Simulation summary

DFT-r2SCAN gives orthorhombic Rh4Sc4Y3 in Immm a volume of 21 Å³ per atom.
r2SCAN+rVV10 predicts that CsK2ZrCl8 in P2/m has a volume of 28 Å³ per atom.
r2SCAN+rVV10 predicts that monoclinic C14H10Br2Cu2N4 in C2/c has a volume of 12 Å³ per atom.
DFT-r2SCAN gives tetragonal AlNi6W in P4/mmm a volume of 11 Å³ per atom.
r2SCAN+rVV10 predicts that triclinic C14H12N2O4 in P-1 has a volume of 9 Å³ per atom. As measured, C14H12N2O4 (P-1) has a volume of 9.58 Å³/atom (150 K, diffraction).
DFT-r2SCAN gives rhombohedral VTiC2 in R-3m a volume of 9 Å³ per atom.
DFT-r2SCAN gives monoclinic ReRb2O4 in C2/m a volume of 20 Å³ per atom.
r2SCAN+rVV10 predicts that orthorhombic Y4LaTe6 in Cmcm has a volume of 31 Å³ per atom.
DFT-r2SCAN gives rhombohedral Ag2Pd3 in R-3m a volume of 16 Å³ per atom.
r2SCAN+rVV10 gives monoclinic PuSrTl2S4 in P2/m a volume of 27 Å³ per atom.
DFT-r2SCAN gives tetragonal CoRh2Sb a volume of 15 Å³ per atom.
DFT-r2SCAN gives hexagonal Al2Zn3Ca in P6/mmm a volume of 18 Å³ per atom.
DFT-r2SCAN gives orthorhombic PdSr2BaO5 in Immm a volume of 15 Å³ per atom.
r2SCAN+rVV10 gives monoclinic AcCeRb2S4 in P2/m a volume of 31 Å³ per atom.
DFT-r2SCAN predicts that orthorhombic Ga5CuNiLa in Imm2 has a volume of 17 Å³ per atom.
DFT-r2SCAN gives monoclinic ZnNiCa3 in C2/m a volume of 26 Å³ per atom.
DFT-r2SCAN predicts that monoclinic TiNa2O2S in C2/c has a volume of 17 Å³ per atom.
DFT-r2SCAN gives tetragonal Ga4Ti2La in I4/mmm a volume of 19 Å³ per atom.
DFT-r2SCAN gives orthorhombic ZrTb2S5 in Pnma a volume of 20 Å³ per atom.
DFT-r2SCAN gives tetragonal Co2CaGeAs in I4mm a volume of 16 Å³ per atom.
r2SCAN+rVV10 gives monoclinic NpAc2Tl3S6 in C2/m a volume of 30 Å³ per atom.
DFT-r2SCAN gives monoclinic Ga2AuPd in C2/m a volume of 18 Å³ per atom.
r2SCAN+rVV10 gives triclinic C18H14O3 in P-1 a volume of 9 Å³ per atom.
DFT-r2SCAN predicts that rhombohedral Sc3MnTl3S8 in R-3m has a volume of 24 Å³ per atom.